DFT results

formula & space group & case & functional & calculated band-gap energy [eV] & expt. \\
\hline
WSSe & P-6m2, no. 187 & +4.5% biaxial strain parallel to (0001) & PBE0@PBE & 1.16 & WSSe (P3m1): optical gap 1.84 eV (film, 1 layer, photoluminescence band centre) \\
CdPbSSe & R3m, no. 160 & under biaxial strain of +2% in the (10-10) plane, other dimensions fixed & rev-vdW-DF2 & 0.62 & - \\